crystal; symmetry; system; theory; remark; result; expt.
Hf2TiNb3N6; P3m1; +3% uniaxial strain along [11-20]; DFT (LDA); -; "density of states N(E) averaged over approximately EF ± 0.4 eV 0.406 states/eV per atom; E_strained − E_unstrained 9.811 meV/atom; uniaxial normal stress (compression negative) 10.04 GPa"; -
B2 RuZr; Pm-3m; -; WC; -; "density of states N(E) averaged over approximately EF ± 0.2 eV 0.311 states/eV per atom; ⟨vF⟩ 6.892 10⁵ m/s"; -
LuF3; P-3m1; -; PET-MAD-S 1.6 (machine-learned potential); -; mean atomic volume 13.7 Å³/atom; -
orthorhombic ordered WS1.5Se0.5; Pmn2_1; -; r2SCAN+D3(BJ); -; ΔE relative to the Pmm2 configuration -2.159 meV/atom; -
gamma-silicon nitride; -; -; PET-OMat-S (machine-learned potential); -; "G_VRH 248.9 GPa; polycrystalline Young's modulus (Hill) 585.8 GPa; C11 524.9 GPa; C12 190.9 GPa; C44 325.2 GPa; polycrystalline Poisson's ratio ν (Hill average) 0.177"; shear modulus 148 GPa (γ, spinel, nanoindentation), Young's modulus 583.8 GPa (cubic spinel (gamma), ceramic, Brillouin scattering), Poisson's ratio 0.28 (γ, 298 K)
monoclinic ordered Si0.375Ge0.625; Pm; +1% biaxial strain parallel to (010); DFT (r2SCAN); -; calculated smallest valence-to-conduction band gap at the same k-point 0.588 eV; -
MgPbS2; R3m; -; DFT (PBEsol); -; CBM effective mass 0.53 m0; -
monoclinic CaCr2Ga2O7; C2/c; -; PBE+U; -; "a-axis lattice constant 13.52 Å; cell parameter along the b axis 9.143 Å; c 5.751 Å; β (conventional cell) 102.7 °"; -
tetragonal LaZnSbS; P4/nmm; -; SevenNet-l3i5 (machine-learned potential); doubtful: it relaxed to a cell whose proportions differ from the given one's by over 8%; formation energy -1.15 eV/atom; -
δ-AuSn; P6_3/mmc; +3% shear deformation between [0001] and [11-20]; DFT (r2SCAN); -; "density of states N(E) averaged over approximately EF ± 0.2 eV 0.312 states/eV per atom; ⟨vF⟩ 11.73 10⁵ m/s; E_strained − E_unstrained 1.517 meV/atom; shear stress τ 0.743 GPa"; -
trigonal SnZn2SeTe2; P3m1; -; rev-vdW-DF2; -; mean atomic volume 24.6 Å³/atom; -
tetragonal SnSb2Te4; I-4m2; -; PW91; -; mean atomic volume 34.4 Å³/atom; SnSb2Te4 (R-3m): volume 31.94 Å³/atom (diffraction)
W2CoPtP2; Pmn21; -1% biaxial strain in the (001) plane; PET-MAD-S 1.6 (machine-learned potential); -; mean atomic volume 13.1 Å³/atom; -
monoclinic ordered Sn0.5Si2.5C; Cm; +3% biaxial strain parallel to (001); GFN1-xTB (tight binding); -; "density of states N(E) averaged over approximately EF ± 0.2 eV 0.138 states/eV per atom; E_strained − E_unstrained 14.21 meV/atom; average in-plane normal stress (+ tensile, − compressive) 4.715 GPa"; -
trigonal In3GaTe2Se2; P3m1; -2.4% biaxial strain parallel to (0001); PBE+D3(BJ); -; strain component in the direction normal to (0001) 1.574 %; -
orthorhombic Na2YS2F; Cmmm; -; RPBE; -; calculated smallest valence-to-conduction band gap at the same k-point 1.940 eV; -
NaLaMn2O6; P4/mmm; -0.8% uniaxial strain along [110]; DFT (PBEsol); not the ground state; average lateral strain 0.217 %; -
monoclinic TaVP2; C2; +1% biaxial strain parallel to (001); DFT (r2SCAN); -; "a-axis lattice constant 4.652 Å; cell parameter along the b axis 11.18 Å; c 7.215 Å; density 8.224 g/cm3; average nearest-neighbor distance ⟨dNN⟩ 2.428 Å; smallest first-neighbour distance of tantalum 2.482 Å"; -
trigonal Hg3S2Te; P3m1; -; DFT (PBEsol); -; formation energy -0.13 eV/atom; -
trigonal Be3Zn3SSe5; P3m1; -; DFT (PBEsol); -; formation energy -0.72 eV/atom; -
HfV2Si3C6; P31m; -; RPBE; -; calculated band gap 0.00 eV; -
Ge2SiC; P3m1; at 0.5 GPa; r2SCAN+rVV10; -; calculated band gap 0.00 eV; -
orthorhombic HfZrTi2Si4; Pmmm; 20 GPa; DFT (PBEsol); -; density of states N(E) averaged over approximately EF ± 0.2 eV 0.493 states/eV per atom; -
4H-zinc selenide; P6_3mc; -; SevenNet-l3i5 (machine-learned potential); -; mean atomic volume 23.7 Å³/atom; ZnSe (F-43m): volume 22.55 Å³/atom (diffraction)